Calculated properties

## zinc telluride in P6₄22, #181, (101̄0) face, 13.5 Å slab
PBE+D3(BJ) results
remark: doubtful: it includes the strain energy of another functional's geometry
surface formation energy: 0.52 J m-2
measured: ZnTe (F-43m): surface energy 0.56 J/m² ((110) face, fracture energy, fracture experiments)

## CuTe2I in P21/c
DFT (PBEsol) results
lattice parameter a: 8.605 Å
unit-cell parameter b: 4.910 Å
c lattice constant: 12.74 Å
ρ_calc: 6.111 g cm⁻³
mean NN distance: 2.544 Å
β (conventional cell): 115.9 deg
measured: a = 8.665, b = 4.914, c = 16.496 Å (single crystal, 293 K, single-crystal X-ray diffraction, on the paper's own axes)

## Ga₂InAsSb₂ in I4̄m2, #119, substitutional Sn on the In site (SnIn), 1 of 5 replaced
r2SCAN meta-GGA results
lattice parameter a: 4.336 Å
c lattice constant: 18.55 Å
doped-site bond distance d_avg, averaged over the 4 nearest neighbours: 2.817 Å
relative change in volume per atom: 1.334 %

## Au2AgSn in P-6m2, (11-20) surface, 6.2 Å film
PBE+D3(BJ) results
vacuum work function: 4.45 eV